Computed values

MgO₃Si post-perovskite, substitutional Ni on the Mg site (Ni_Mg), substituted fraction x = 1/10 | DD-r2SCANH | calculated width of the largest electronic gap close to EF 8.008 eV | calculated HOMO-LUMO gap 8.008 eV | total spin magnetic moment of the cell 2 Bohr magnetons | largest local spin magnetic moment μ_spin 1.763 Bohr magnetons [measured: undoped MgO3Si (enstatite, Pbca): band gap = 8.8 eV (300 K, normal-incidence specular reflectance)]
Bi4Ta2O11 (P-1), Cd substituting for Bi (site 3 of 4), 1 in 8 | GW (G0W0@r2SCAN) | calculated width of the largest electronic gap close to EF 2.206 eV | calculated HOMO-LUMO gap 1.065 eV
O₃Te (#167), substitutional Sn on the Te site (Sn_Te), substituted fraction x = 1/8 | HSE06 | calculated width of the largest electronic gap close to EF 2.271 eV | calculated HOMO-LUMO gap 0.000 eV | total spin magnetic moment of the cell 2 Bohr magnetons | largest local spin magnetic moment μ_spin 0.242 Bohr magnetons [measured: undoped O3Te (VF3-type rhombohedral (phase I, beta-O3Te), R-3c): band gap = 3.25 eV (powder)]
Ga4AlP4Sb (Cm), Zn substituting for Ga (site 4 of 4), 1 in 12 | PBEsol+D3(BJ) | calculated width of the largest electronic gap close to EF 0.714 eV | calculated HOMO-LUMO gap 0.000 eV
Na2CaZn2O4 (C2/m), Au substituting for Zn, 1 in 6 | HISS | calculated width of the largest electronic gap close to EF 2.078 eV | calculated HOMO-LUMO gap 1.842 eV | total spin magnetic moment of the cell 1 Bohr magnetons | largest local spin magnetic moment μ_spin 0.315 Bohr magnetons
Al₃AsGa₃Sb₅ (#156), substitutional Zn on the Ga site (Zn_Ga) (site 2 of 3), substituted fraction x = 1/12 | HSE06 (remark: doubtful) | calculated width of the largest electronic gap close to EF 0.820 eV
scandium thallium indium bromide ScTl₂InBr₆ (#146), neutral Tl vacancy defect (Vac_Tl) (site 2 of 2), 30 atoms/cell | DD-r2SCANH | calculated width of the largest electronic gap close to EF 1.941 eV | calculated HOMO-LUMO gap 1.615 eV | total spin magnetic moment of the cell 1 Bohr magnetons | largest local spin magnetic moment μ_spin 0.398 Bohr magnetons
zinc tantalum oxide Zn₃Ta₂O₈ (#15), substitutional Se on the Zn site (Se_Zn) (site 1 of 2), substituted fraction x = 1/6 | DD-r2SCANH | calculated width of the largest electronic gap close to EF 3.951 eV | calculated HOMO-LUMO gap 3.951 eV [measured: undoped Zn3Ta2O8 (C2/c): band gap = 4.5 eV (powder, UV-Vis diffuse reflectance)]
magnesium zirconium niobium oxide MgZrNb₂O₈ (#3), substitutional Lu on the Zr site (Lu_Zr), substituted fraction x = 1/4 | r2SCAN+rVV10 | calculated width of the largest electronic gap close to EF 3.832 eV | calculated HOMO-LUMO gap 0.000 eV
B₃Cd₅FO₉ (#8), neutral O vacancy defect (Vac_O) (site 1 of 5), 36 atoms/cell | HSE06 | calculated width of the largest electronic gap close to EF 2.741 eV | calculated HOMO-LUMO gap 2.741 eV
copper niobium oxide Cu₃Nb₂O₈ (#2), substitutional Cr on the Cu site (Cr_Cu) (site 1 of 2), substituted fraction x = 1/6 | PBE0 (remark: not the ground state; doubtful: the cell isn't fully relaxed) | calculated width of the largest electronic gap close to EF 1.787 eV | calculated HOMO-LUMO gap 0.905 eV | total spin magnetic moment of the cell 7 Bohr magnetons | largest local spin magnetic moment μ_spin 2.577 Bohr magnetons [measured: Cu3Nb2O8 (P-1): band gap = 2.5 eV (film, 145 nm, 295 K, UV-vis absorption edge)]
Ga8PAs7 (I-42m), Ge substituting for Ga (next to 3 As and 1 P), 1 in 16 | HSE06 | calculated width of the largest electronic gap close to EF 0.884 eV | calculated HOMO-LUMO gap 0.000 eV
Ba2TiSnO6 (Fm-3m) | HLE16 | calculated width of the largest electronic gap close to EF 2.585 eV | calculated HOMO-LUMO gap 2.585 eV
kawazulite (Bi₂SeTe₂), substitutional Si on the Se site (Si_Se), substituted fraction x = 1/7 | r2SCAN+D3(BJ) | calculated width of the largest electronic gap close to EF 0.602 eV | calculated HOMO-LUMO gap 0.000 eV [measured: undoped Bi2SeTe2 (R-3m): band gap = 0.3 eV]
BeMgP₄Si₂ (#82), substitutional In on the Si site (In_Si) (site 1 of 2), substituted fraction x = 1/10 | HSE06 (remark: doubtful: the cells may be in different spin or electronic states, so their differences needn't come from the stated change) | calculated width of the largest electronic gap close to EF 1.753 eV
indium aluminum phosphide In₂AlP₃ (#20), substitutional Hg on the In site (Hg_In) (site 1 of 2), substituted fraction x = 1/8 | AM05 | calculated width of the largest electronic gap close to EF 1.241 eV | calculated HOMO-LUMO gap 0.000 eV
AgCdCuS₄Si (#82) | HSEsol | calculated width of the largest electronic gap close to EF 2.025 eV | calculated HOMO-LUMO gap 2.025 eV
scandium indium fluoride Sc₂InF₇ (#65) | HISS | calculated width of the largest electronic gap close to EF 5.277 eV | calculated HOMO-LUMO gap 5.277 eV
CrF₃O (#76), neutral O vacancy defect (Vac_O), 40 atoms/cell | HSE06 | calculated width of the largest electronic gap close to EF 2.851 eV | calculated HOMO-LUMO gap 2.851 eV | total spin magnetic moment of the cell 10 Bohr magnetons | largest local spin magnetic moment μ_spin 2.435 Bohr magnetons
gallium aluminum arsenide GaAl₂As₃ (#156) | HSE06 | calculated width of the largest electronic gap close to EF 2.034 eV | calculated HOMO-LUMO gap 2.034 eV
ordered Sr₀.₇₅Ca₀.₂₅F₂ (#139), neutral F self-interstitial (Fᵢ), 48 atoms/cell | HSE06 | calculated width of the largest electronic gap close to EF 7.671 eV | calculated HOMO-LUMO gap 1.422 eV | total spin magnetic moment of the cell 1 Bohr magnetons | largest local spin magnetic moment μ_spin 0.667 Bohr magnetons
HgP2 (Cm), As substituting for P (site 2 of 2), 1 in 24 | GW (G0W0@r2SCAN) | calculated width of the largest electronic gap close to EF 1.012 eV | calculated HOMO-LUMO gap 1.012 eV
2H delafossite AgAlO₂, substitutional Li on the Al site (Li_Al), substituted fraction x = 1/8 | PBE0 | calculated width of the largest electronic gap close to EF 2.272 eV | calculated HOMO-LUMO gap 0.000 eV | total spin magnetic moment of the cell 2 Bohr magnetons | largest local spin magnetic moment μ_spin 0.166 Bohr magnetons [measured: undoped AgAlO2 (Pna21): band gap = 2.95 eV (powder)]
potassium sodium yttrium chloride KNa₂YCl₆ (#146) | GW (G0W0@r2SCAN) | calculated width of the largest electronic gap close to EF 8.175 eV | calculated HOMO-LUMO gap 8.175 eV
arsenopyrite-type RhP2 (P21/c), Fe substituting for Rh, 1 in 12 | HSE06 | calculated width of the largest electronic gap close to EF 0.828 eV | calculated HOMO-LUMO gap 0.000 eV [measured: undoped RhP2 (P21/c): optical gap = 1.0 eV (powder, 298 K, approximate, diffuse reflectance)]
Cd₆S₅Te (#8), neutral Cd vacancy defect (Vac_Cd) (site 1 of 6), 36 atoms/cell | PBEsol | calculated width of the largest electronic gap close to EF 0.848 eV | calculated HOMO-LUMO gap 0.000 eV
Fr4ZnP2 (R-3m), Se substituting for P, 1 in 8 | HSE06 | calculated width of the largest electronic gap close to EF 0.566 eV | calculated HOMO-LUMO gap 0.000 eV
SSeTeZn₃ (#44), substitutional P on the Se site (P_Se), substituted fraction x = 1/5 | LDA | calculated width of the largest electronic gap close to EF 0.866 eV | calculated HOMO-LUMO gap 0.000 eV
ordered GeSb₂S₀.₅Te₃.₅ (#6) | r2SCAN+rVV10 | calculated width of the largest electronic gap close to EF 0.312 eV | calculated HOMO-LUMO gap 0.312 eV
Ba3Ga3Si2NbO14 (P321), K substituting for Ba, 1 in 6 | HSE06 | calculated width of the largest electronic gap close to EF 3.516 eV | calculated HOMO-LUMO gap 1.718 eV | total spin magnetic moment of the cell 1 Bohr magnetons | largest local spin magnetic moment μ_spin 0.462 Bohr magnetons
As₅BGa₄ (#82) | r2SCAN0 | calculated width of the largest electronic gap close to EF 2.880 eV | calculated HOMO-LUMO gap 2.880 eV
ordered Sn₀.₂₅Ge₀.₇₅Se₀.₂₅Te₀.₇₅ (#6) | r2SCAN0 | calculated width of the largest electronic gap close to EF 1.403 eV | calculated HOMO-LUMO gap 1.403 eV